{"compound": "monoclinic TaNb3S8", "space_group": "C2/m", "method": "HSE06+D3(BJ)", "formation enthalpy [eV/atom]": -1.23}
{"compound": "orthorhombic VMnIrNi", "space_group": "Pmmm", "system": "+2% axial strain along [100] at fixed cross-section", "method": "MACE-MPA-0 (machine-learned potential)", "strain energy E_s [meV per atom]": 4.873, "tension-positive uniaxial stress [GPa]": 6.107}
{"compound": "cubic Co5Al3", "space_group": "Im-3m", "method": "LDA (VWN)", "total magnetic moment per atom [μB per atom]": 0.40}
{"compound": "4H-tin disulfide", "system": "shear strain of +1.8% between the [0001] and [1-100] directions", "method": "DFT-LDA", "remark": "without LO-TO splitting", "highest-frequency Γ mode without LO–TO splitting [cm⁻¹]": 354, "observed": "unstrained SnS2 (P-3m1): highest zone-centre phonon 339 cm⁻¹ (single crystal, room-temperature far-infrared reflectivity)"}
{"compound": "monoclinic Hg4SSe3", "space_group": "Cm", "method": "Stillinger-Weber (force field)", "B_0 [GPa]": 55}
{"compound": "rhombohedral Cd5SSe2Te2", "space_group": "R3m", "method": "HSE12s", "DOS near E_F (about ±0.2 eV) [states/eV per atom]": 0.115}
{"compound": "orthorhombic AgInSn", "space_group": "Ima2", "method": "r2SCAN meta-GGA", "a-axis lattice constant [Å]": 5.730, "cell length b [Å]": 6.909, "lattice parameter c [Å]": 6.969, "theoretical density [g cm⁻³]": 8.219, "mean nearest-neighbour (NN) spacing [Å]": 2.943}
{"compound": "hexagonal SrCo2Al9", "space_group": "P6/mmm", "method": "r2SCAN meta-GGA", "DOS near E_F (about ±0.4 eV) [states/eV per atom]": 0.179}
{"compound": "Ta3Ir2NiZnAl2", "space_group": "Amm2", "method": "HSE12s", "DOS near E_F (about ±0.2 eV) [states/eV per atom]": 0.215}
{"compound": "monoclinic CdHg2MnS4", "space_group": "Cm", "method": "MACE-MPA-0 (machine-learned potential)", "remark": "not the ground state", "formation enthalpy [eV/atom]": -0.38}
{"compound": "monoclinic Ag2Pd2Ni", "space_group": "P2/m", "method": "EAM (force field)", "B_0 [GPa]": 148}
{"compound": "hexagonal Hf4AuC2S", "space_group": "P-6m2", "method": "DFT (PBEsol)", "DOS near E_F (about ±0.2 eV) [states/eV per atom]": 0.514}
{"compound": "tetragonal Hf2ZrRh", "space_group": "P4/mmm", "method": "RPA@r²SCAN", "formation enthalpy [eV/atom]": -0.43}
{"compound": "ZrAu", "space_group": "P4/nmm", "method": "MACE-MPA-0 (machine-learned potential)", "V/N [A^3/atom]": 19.9}
{"compound": "tetragonal MgPb2S2Se", "space_group": "I4/mmm", "method": "DFT-LDA", "onset energy of strong light absorption (abs. coeff. 10/μm) [eV]": 1.940, "reflectance R at λ = 589 nm [%]": 44.63, "RI at 589 nm": 4.867, "k at 589 nm": 0.857, "RI at 193 nm": 1.300, "k at 193 nm": 1.583}
{"compound": "Li2TiTeO6", "space_group": "R3", "method": "MACE-MPA-0 (machine-learned potential)", "Hill shear modulus [GPa]": 27.23, "E_Hill [GPa]": 72.66, "C11 [GPa]": 204.3, "C12 [GPa]": 82.30, "C13 [GPa]": 13.84, "C33 [GPa]": 98.85}